Calculated properties

Ca1 Cd2 F6 (P-3m1) / r²SCAN / volume 13.2 Å³/atom
Bi1 Cu3 Mg2 O6 (C2/m) / HSE06 / theoretical band gap 1.30 eV
Al1 Ca1 Cr1 O4 (Pnma) / HSE06 / theoretical least direct gap 5.07 eV
ScRhMo2O8 (Immm) / r²SCAN+U / largest atomic moment 0.56 μB / magnetisation 0.00 T / lead of parallel spins over the best other order -14 meV per magnetic atom
KBa2Ge3SbSe (Fmm2) / r²SCAN+rVV10 / net moment 0.00 μB/atom
Nd4 O9 Sr3 (C2/m) / r²SCANh (remark: 4f levels left out) / theoretical band gap 4.08 eV
(10-17) In3 Se2 surface (R-3m) / r²SCAN+rVV10 / work function 4.64 eV
ZrTiO4 (I-4m2) / HSE06 / theoretical least direct gap 4.08 eV; vs measured: ZrTiO4 (alloy, Pbcn): band gap = 3.65 eV (diffuse reflectance at room temperature)
(010) Ge1 Te3 surface (Pmm2) / r²SCAN+rVV10 / surface energy 0.27 J/m2
luzonite-type In₀.₂₅Ga₀.₇₅As / r²SCAN+rVV10 / volume 23.9 Å³/atom
(111) F6 Ga1 Na1 Rb2 surface (Fm-3m) / r²SCAN / ionization energy 6.43 eV
As6 Ru7 Ti4 (Im-3m) / revTPSS / energy of formation -0.58 eV/atom